Computed values

compound & space group & case & theory & remark & result & experiment \\
\hline
monoclinic LaTaO$_3$(TeO$_3$) & C2/m, monoclinic & nonmagnetic calculation & DFT-PBE & - & density 7.17 g/cm³; cohesive energy 6.18 eV/atom & - \\
CaEuGd2O5 & Cmcm & - & DFT-PBE & - & largest atomic moment 6.73 μB; magnetisation 0.00 T; size of the spin polarisation at Fermi level 0.0 %; lead of parallel spins over the best other order -13 meV per magnetic atom & - \\
orthorhombic Pb$_2$AlO$_2$(AsO$_4$) & Pmn2$_1$, orthorhombic & - & DFT-HSE06 & - & calculated least direct gap 4.44 eV & - \\
trigonal CsPb$_2$RhO$_6$ & P-31m, trigonal & - & r2SCAN+rVV10 & - & volume 20 Å³ per atom & - \\
hexagonal Hf$_2$Ru$_3$Si & P6$_3$/mmc, hexagonal & - & DFT-r2SCAN & - & magnetic moment 0.0 μB per atom & - \\
tetragonal CaPdSi$_3$ & I4mm, tetragonal & - & DFT-r2SCAN & - & formation energy -0.5 eV per atom & - \\
orthorhombic SmAsTe & Pnma, orthorhombic & - & DFT-r2SCAN & - & volume 27 Å³ per atom & volume 25.89 Å³/atom (293 K, diffraction) \\
rhombohedral HfTaC$_2$ & R-3m, rhombohedral & - & DFT-PBE & - & bulk modulus 280 GPa & - \\
monoclinic BaLa$_2$I$_8$ & C2/m, monoclinic & - & DFT-r2SCAN & - & volume 41 Å³ per atom & - \\
orthorhombic LiPbCuO$_4$ & Imma, orthorhombic & - & DFT-r2SCAN & - & density 6.48 g/cm³; energy above competing phases 88 meV/atom; cohesive energy 3.86 eV/atom & - \\
HfNiAl & P-62c & - & DFT-r2SCAN & - & density 9.48 g/cm³; energy above competing phases -76 meV/atom; cohesive energy 5.54 eV/atom; states at Fermi level 0.38 per eV per atom & - \\
monoclinic Ni$_2$Mn$_3$O$_8$ & C2/m, monoclinic & - & DFT-PBE & - & formation energy -1.4 eV per atom & - \\
infinite-layer SrCuO$_2$ & P4/mmm, tetragonal & - & r2SCANh & - & volume 13 Å³ per atom & - \\
rhombohedral YThW$_2$N$_6$ & R32, rhombohedral & - & DFT-r2SCAN & - & volume 12 Å³ per atom & - \\
HfS2 & P63/mmc & - & HSE06+D3 & - & magnetic moment 0.0 μB per atom & - \\
orthorhombic NbVF$_7$ & Cmcm, orthorhombic & - & r2SCAN+U & - & density 3.69 g/cm³; energy above competing phases -25 meV/atom & - \\
tetragonal K$_2$NiF$_5$ & P4/mmm, tetragonal & - & DFT-r2SCAN & - & formation energy -2.6 eV per atom & - \\
tetragonal Pa$_2$Rh$_2$In & P4/mbm, tetragonal & - & DFT-r2SCAN & - & formation energy -0.8 eV per atom & - \\
tetragonal CsAg$_2$PO$_4$ & I-42m, tetragonal & - & DFT-HSE06 & - & formation energy -1.5 eV per atom & - \\
cubic Li$_2$AuAs & F-43m, cubic & - & DFT-r2SCAN & - & formation energy -0.6 eV per atom & - \\
PbCO3 & P213 & - & G0W0 with the Bethe-Salpeter equation (from r2SCAN) & estimated for the indirect exciton, with the direct one at 5.53 eV & calculated optical gap by G0W0 and the Bethe-Salpeter equation 5.41 eV & PbCO3 (Pnma): band gap 4.4 eV \\
tetragonal K$_3$In$_2$Br$_5$ & I4/mmm, tetragonal & - & r2SCAN+rVV10 & - & volume 35 Å³ per atom & - \\
Ca2FeMoO6 & #146 & - & DFT-r2SCAN & - & formation energy -2.6 eV per atom & - \\
hexagonal GdThTl & P6$_3$/mmc, hexagonal & - & DFT-PBE & - & density 10.84 g/cm³; energy above competing phases 150 meV/atom; cohesive energy 4.11 eV/atom; states at Fermi level 0.99 per eV per atom & - \\
monoclinic CsAgZnF$_5$ & C2/c, monoclinic & - & DFT-r2SCAN & - & formation energy -2.3 eV per atom & - \\
DyH2 & Fm-3m & - & DFT-PBE & - & formation energy -0.7 eV per atom & formation enthalpy -52.7 kcal/mol (from dissociation pressures) \\
orthorhombic ZnCo$_4$S$_5$ & Cmc2$_1$, orthorhombic & - & r2SCAN+rVV10 & - & magnetic moment 0.0 μB per atom & - \\
tetragonal Ra$_2$LaBiO$_6$ & I4/m, tetragonal & - & DFT-HSE06 & - & volume 17 Å³ per atom & - \\
MgIn3 & Pm-3m & - & DFT-r2SCAN & - & magnetic moment 0.0 μB per atom & - \\
Ta3Cr3BP2 & P-62m & - & DFT-r2SCAN & - & volume 13 Å³ per atom & - \\
NiAl3O6 & P1 & - & r2SCAN+U & - & bulk modulus 240 GPa & - \\
hexagonal Zn$_2$Fe$_2$O$_5$ & P6$_3$/mmc, hexagonal & - & r2SCAN+U & - & volume 11 Å³ per atom & - \\